First-principles data

* tetragonal calcium titanium oxide perovskite, ε_[100] = +1.5%, uniaxial: rigid-ion Morse (force field) cell volume per atom 11.4 Å³ per atom; vs lab value: unstrained CaTiO3 (I4/mcm): volume = 11.76 Å³/atom (298 K, diffraction)
* Ge7S2Se6Sn (Pm, #6): DFT (PBEsol) CBM effective mass 0.23 m0